Simulation summary

AuGaO2 (P4mm) by PBE → density of electronic states g(E) within roughly 0.2 eV on either side of the Fermi level 0.324 states/eV per atom, avg. Fermi velocity vF 2.219 10⁵ m/s
vanadium boride (V3B4) (Immm), ε_biax = -1% in the (010) plane by PET-MAD-S 1.6 (machine-learned potential) → E(ε) − E(0) 3.413 meV atom⁻¹, average in-plane stress (tensile positive) -6.525 GPa
VSiC2 (Pm), in the HfSiC2 lattice by PBE → density of electronic states g(E) within roughly 0.4 eV on either side of the Fermi level 0.326 states/eV per atom
titania-B by PBE → calculated bandgap 2.75 eV; vs experimental value: band gap = 3.0 eV (TiO2 (B), n-type)
TaSi3C2Ge2 (P3m1) by r2SCAN (remark: doubtful: it includes the strain energy of another functional's geometry) → ΔHf 0.18 eV/atom
scandium aluminum oxide (ScAl3O6) (R3), +1.2% uniaxial deformation along [0001] by rigid-ion Morse (force field) → E(ε) − E(0) 1.392 meV atom⁻¹, stress along the uniaxial loading direction (positive for tension) 4.103 GPa
lanthanum yttrium oxide (LaY3O6) (Pm) by PBE+U → calculated bandgap 3.99 eV
ZrNbCN (R3m), ε_biax = +2% in the (0001) plane by PBE → mean atomic volume 12.1 Å3/atom
ordered Ga0.25In0.75N (Pm) by PBE → distance from nitrogen to the closest atom in its first coordination shell 1.971 Å, d_max from N to its first coordination shell 2.227 Å
Mo4CoNi (R-3m), at 3 GPa by PBE (remark: doubtful) → maximum atom-resolved spin moment 0.000 Bohr magnetons
BaTe3 (P-421m) by PBEsol → cell length a 7.920 Å, c 4.254 Å, volumetric mass density 6.475 g/cm3, average nearest-neighbour interatomic distance 3.131 Å; vs experimental value: a = 7.915, c = 4.43 Å
BaFe2P2I2 (Immm), no spin by PBE → density of electronic states g(E) within roughly 0.4 eV on either side of the Fermi level 0.820 states/eV per atom
zinc metasilicate (C2/m), -2.25% [010] uniaxial strain, lateral dimensions fixed by PW91 → calculated Eg (direct) 2.831 eV
potassium lead tin oxide (K2PbSnO3) (C2), ε_biax = +1% in the (001) plane by PBEsol → mean atomic volume 21.2 Å3/atom
hafnium molybdenum nitride (HfMoN2) (P-6), +3% uniaxial deformation along [0001] by PBEsol → density of electronic states g(E) within roughly 0.4 eV on either side of the Fermi level 0.208 states/eV per atom, E(ε) − E(0) 16.08 meV atom⁻¹, stress along the uniaxial loading direction (positive for tension) 14.83 GPa
nickel(II) selenide (P4_2/mmc), -3% uniaxial deformation along [001] by r2SCAN → cell length a 3.542 Å, c 5.887 Å, volumetric mass density 6.190 g/cm3, average nearest-neighbour interatomic distance 2.303 Å, distance from nickel to the closest atom in its first coordination shell 2.303 Å, d_max from Ni to its first coordination shell 2.303 Å; vs experimental value: unstrained NiSe (phase not stated): density = 7.2 g/cm³ (300 K)
ordered ZnGe0.5Si0.5N2 (Pc), ε_biax = +3% in the (010) plane by LDA → calculated Eg (direct) 2.343 eV
hafnium dioxide (I4_1/amd), in the TiO2 lattice by PBE0 → calculated bandgap 6.90 eV; vs experimental value: HfO2 (phase not stated): band gap = 5.6 eV (approximate, gate dielectric)
AgIn4 (P-6m2) by PBEsol → volumetric mass density 8.007 g/cm3, average nearest-neighbour interatomic distance 3.092 Å, cell length a 3.282 Å, c 25.21 Å, average of the 12 shortest interatomic distances from the In site 3.251 Å
aluminium thiophosphate (P-42c) by PET-MAD-S 1.6+D3(BJ) (machine-learned potential) (remark: without LO-TO splitting) → highest-frequency Γ mode without LO–TO splitting 591 cm^-1
MgIn3 (P4/mmm), started as P4/mmm by MS2 (remark: doubtful: it includes the strain energy of another functional's geometry) → ΔHf -0.04 eV/atom
intermetallic PtFeNi6 (Cmmm) by PBEsol → volumetric mass density 11.22 g/cm3, average nearest-neighbour interatomic distance 2.460 Å, cell length a 7.099 Å, length of lattice vector b 14.21 Å, c 3.540 Å, average of the 12 shortest interatomic distances from the Pt site 2.541 Å
manganese nickel titanium oxide (MnNiTi2O6) (R3), +3.38% shear deformation between [11-20] and [0001] by mBJ → magnetic moment per atom 0.30 Bohr magnetons per atom
lithium magnesium manganese oxide (Li2MgMn3O8) (R-3m), -2.4% (0001) biaxial strain, out-of-plane dimension fixed by PBE → magnetic moment per atom 0.64 Bohr magnetons per atom; vs experimental value: Li2MgMn3O8 (P4332): net moment = 0.643 μB/atom (roughly, at 1.8 K, by magnetisation measurements, on a polycrystal)
Sc4TiN4P (Cm) by PBEsol → cell length a 10.70 Å, length of lattice vector b 3.183 Å, c 8.129 Å, volumetric mass density 4.311 g/cm3, average nearest-neighbour interatomic distance 2.161 Å, β (conventional cell) 118.9 °
Zr4CoCu (I422) by MACE-MPA-0 (machine-learned potential) → second-order elastic constant C44 23.32 GPa
CSi3 (P2_1/m) by r2SCAN → mean atomic volume 15.1 Å3/atom
Cd3PAs (Cmme) by RPBE → mean atomic volume 26.9 Å3/atom
hafnium indium nitride (Hf3InN4) (Pm-3m) by WC → density of electronic states g(E) within roughly 0.2 eV on either side of the Fermi level 0.312 states/eV per atom
AsVS2Se2 (P3m1) by PBE+D3(BJ) → volumetric mass density 4.979 g/cm3, average nearest-neighbour interatomic distance 2.474 Å, cell length a 3.266 Å, c 12.56 Å, average of the 6 shortest interatomic distances from the As site 2.592 Å
silicon dioxide (P4_12_12), P = 4 GPa by PBEsol → mean atomic volume 12.1 Å3/atom; vs experimental value: SiO2 (P41212) at ambient pressure: volume = 14.11 Å³/atom (10 K, diffraction)
Ge2Bi2SeTe4 (Cm) by r2SCAN+rVV10 → mean atomic volume 31.6 Å3/atom